Q: What does first-order quasi-harmonic phonons in HSE06 (with r²SCAN's k-mesh correction) give for zircon-type NbBO4?
A: The highest linear CTE in any direction at 300 K from HSE06 is 3.6 ppm/K.

Q: What does r²SCAN+rVV10 give for the (11-20) surface of YAlH6 (space group R-3m)?
A: The E_surf is 0.52 J/m^2.

Q: What does HSE06 give for CsK2As (space group Fm-3m)?
A: The theoretical lowest direct bandgap is 1.73 eV.

Task: estimate the r²SCAN result for the CoNiPt(010) surface (space group #63).
Answer: E_surf 2.05 J/m^2

Q: What does r²SCAN give for NaMg4V3O12 (space group #122)?
A: The volume per atom is 11.3 A^3/atom.
Experiment gives it a volume of 11.45 Å³/atom (diffraction).

Task: estimate the r²SCAN result for GaSe (space group #164).
Answer: theoretical Kane energy at the minimum direct band gap 2.66 eV

Q: What does r²SCAN+rVV10 give for TiV2 (space group #164)?
A: The modulus of rigidity (G) is 48 GPa and the Young's modulus is 127 GPa.

Task: estimate the r²SCANh result for In16O17 (space group Cm).
Answer: E_form -1.55 eV per atom